{"formula": "Sr2OTe", "sg": "P4/nmm", "xc": "HSEsol", "total (electronic + ionic) dielectric constant": 12.3}
{"formula": "Sc₅Si₆(010) surface", "sg": "Cmmm, orthorhombic", "xc": "DFT (r2SCAN)", "surface energy [J/m²]": 1.23}
{"formula": "BaSn₂S₃(101̄) surface", "sg": "P2₁/m, monoclinic", "xc": "r²SCAN+rVV10", "E_vac − E_VBM [eV]": 3.90}
{"formula": "Pr2Pd4P3", "sg": "I-4m2", "xc": "DFT (r2SCAN)", "shear elastic modulus [GPa]": 52, "Young's modulus [GPa]": 137}
{"formula": "CaBi2O5", "sg": "Pbca", "case": "(001) surface", "xc": "r²SCAN+rVV10", "surface energy [J/m²]": 0.88}
{"formula": "LaGaO3", "sg": "Pm-3m", "xc": "hybrid DFT (HSE06)", "atomic volume [Å^3/atom]": 11.6, "expt.": "LaGaO3 (Pnma): volume 11.74 Å³/atom (diffraction)"}
{"formula": "CdAlBiTe", "sg": "Pmn2₁, orthorhombic", "xc": "r²SCANh", "calculated Eg [eV]": 0.92}
{"formula": "chalcopyrite zinc silicon arsenide", "case": "temperature: 300, mass of: Si, mass: 65.4", "xc": "Boltzmann equation in r²SCAN, with Si's mass set to 65.4", "directionally averaged κL at 300 K from the r2SCAN phonon BTE with one element's mass altered [W/m-K]": 21.92, "maximum directional κL at 300 K from the r2SCAN phonon Boltzmann transport equation with one element's mass modified [W/m-K]": 21.96, "minimum over directions of the lattice thermal conductivity κl at 300 K from r2SCAN Boltzmann transport with mass substitution on one element [W/m-K]": 21.83, "lattice thermal conductivity anisotropy κ_max/κ_min at 300 K with one element's mass changed (BTE, r2SCAN)": 1.01, "isotopically pure average lattice thermal conductivity at 300 K (r2SCAN, BTE, one element's mass changed) [W/m-K]": 22.44, "mean phonon Γ/ω at 300 K (r2SCAN BTE, atomic mass of one species altered) [%]": 0.55}
{"formula": "Sc₂TcGe₂", "sg": "P4/mbm, tetragonal", "case": "element: Tc, at: Z", "xc": "r²SCAN, harmonic", "RMS displacement of Tc along one axis at 0 K (r2SCAN) [Å]": 0.0379, "RMS displacement of Tc along one axis at 298 K (r2SCAN) [Å]": 0.083}
{"formula": "rhombohedral double perovskite Ba₂BiSbO₆", "xc": "r²SCANh", "calculated Eg [eV]": 2.99}
{"formula": "KCrV₂O₇", "sg": "P2/c, monoclinic", "xc": "r²SCAN+U", "remark": "without scattering by spins", "r2SCAN+U phonon thermal conductivity in the a direction at 300 K from Boltzmann transport theory [W/m-K]": 1.33, "r2SCAN+U phonon thermal conductivity in the b direction at 300 K from the Boltzmann transport equation [W/m-K]": 4.68, "lattice thermal conductivity along the c axis at 300 K (BTE, r2SCAN+U) [W/m-K]": 5.97, "phonon thermal conductivity κph in the direction where it is highest, from the Boltzmann equation with r2SCAN+U at 300 K [W/m-K]": 5.97, "directionally averaged isotopically pure lattice thermal conductivity κ_lat at 300 K from the Boltzmann transport equation with r²SCAN+U [W/m-K]": 3.96}
{"formula": "Cu2SiTe2Se", "sg": "Cmc21", "xc": "hybrid DFT (HSE06)", "calculated Eg (direct) [eV]": 1.20, "calculated Eg^SOC [eV]": 0.95}
{"formula": "MgZn₃Te₄", "sg": "I4̄2m, tetragonal", "xc": "Boltzmann equation in r²SCAN+rVV10", "fraction of the phonon thermal conductivity carried by interband tunneling at 300 K (r2SCAN BTE) [%]": 1.00, "highest-to-lowest directional ratio of lattice thermal conductivity κl at 300 K obtained by solving the BTE with r2SCAN force constants": 1.03, "smallest principal value of the lattice thermal conductivity tensor at 300 K from the Boltzmann transport equation with r²SCAN [W/m-K]": 12.75, "average relative linewidth ⟨Γ/ω⟩ at 300 K from the r2SCAN phonon Boltzmann equation [%]": 1.00, "r²SCAN+rVV10 κl,avg at T = 300 K [W/m-K]": 13.02}
{"formula": "Na2Ti6O13", "sg": "C2/m", "xc": "DFT (r2SCAN)", "mass per unit volume [g/cm³]": 3.51, "signed distance to the hull of all other phases (positive above) [meV/atom]": -2, "atomization energy per atom [eV/atom]": 6.36}
{"formula": "LaRhGa₄Ge₂", "sg": "R3̄m, rhombohedral", "case": "spin-orbit: if heavy", "xc": "anisotropic Eliashberg theory in r²SCAN", "superconducting transition temperature from anisotropic Eliashberg theory in r2SCAN, including any correction for spin-orbit coupling [K]": 1.1}
{"formula": "titanite-type CaAlSiO₄F", "xc": "DFT (r2SCAN)", "absorption length at 30.4 nm (TDDFT) [nm]": 17.8, "absorption length at 58.4 nm (TDDFT) [nm]": 6.8, "TD-DFT reflectivity R at λ = 30.4 nm [%]": 2.05, "TD-DFT reflectivity R at λ = 58.4 nm [%]": 12.8, "ratio of the absorption depth at 30.4 nm to that at 58.4 nm": 2.6}
{"formula": "zircon-type scandium arsenate", "xc": "Boltzmann equation in the hybrid HSE06", "wave-like tunneling fraction of κL at 300 K from the Boltzmann transport equation with HSE06 [%]": 5.75, "κL anisotropy (max/min) at 300 K from the HSE06 phonon BTE": 1.21, "smallest eigenvalue of the HSE06 κl tensor at 300 K [W/m-K]": 8.19, "HSE06-BTE average phonon linewidth normalized by frequency at 300 K [%]": 1.77, "direction-averaged lattice thermal conductivity κ_lat at 300 K from the HSE06 phonon BTE [W/m-K]": 8.77}
{"formula": "Sr2Au3As", "sg": "Imm2", "xc": "r²SCAN+rVV10", "mass per unit volume [g/cm³]": 9.46, "signed distance to the hull of all other phases (positive above) [meV/atom]": 37, "atomization energy per atom [eV/atom]": 3.93, "Fermi-level density of states [per eV per atom]": 0.20}
{"formula": "Mn₄Co₅Ga", "sg": "P4/mmm, tetragonal", "xc": "Meep, on r²SCAN", "WGP extinction ratio at 248 nm [dB]": 23.6, "wire-grid transmittance T at λ = 248 nm [%]": 49}
{"formula": "magnesium boron nitride", "sg": "P6₃cm, hexagonal", "xc": "hybrid DFT (HSE06)", "atomic volume [Å^3/atom]": 12.4, "expt.": "Mg3BN3 (P63/mmc): volume 12.46 Å³/atom (diffraction)"}
{"formula": "trinickel silicide", "sg": "Pm3̄m, cubic", "xc": "DFT (r2SCAN)", "shear elastic modulus [GPa]": 117, "Young's modulus [GPa]": 302, "expt.": "Young's modulus 139.3 GPa"}
{"formula": "RbLiZnS2", "sg": "I-4m2", "case": "temperature: 300, grain: 50, mass of: Rb, mass: 39.0", "xc": "Boltzmann equation in r²SCAN+rVV10, with Rb's mass set to 39", "mean phonon thermal conductivity κph for 50 nm grains at 300 K from the Boltzmann transport equation with r2SCAN force constants and an altered mass for one atomic species [W/m-K]": 2.55}
{"formula": "Fe₉ZnGe₂", "sg": "P4/mmm, tetragonal", "xc": "DFT (r2SCAN)", "atomic volume [Å^3/atom]": 12.1}
{"formula": "HfTi₃N₄", "sg": "Pm3̄m, cubic", "xc": "Eliashberg theory (on r²SCAN's linear response, with PBEsol's spin-orbit correction)", "r2SCAN electronic specific heat coefficient γ, including any spin-orbit correction [mJ/(mol K²)]": 14.69, "superconducting transition temperature from anisotropic Eliashberg theory in r2SCAN, including any correction for spin-orbit coupling [K]": 14.4, "λe-ph": 0.87, "superconducting transition temperature from isotropic Eliashberg theory [K]": 13.9, "relative width of the superconducting gap distribution on the Fermi surface in r2SCAN, with any spin-orbit coupling correction [%]": 34, "London magnetic penetration depth of the defect-free crystal (r2SCAN plus any SOC correction) [nm]": 35}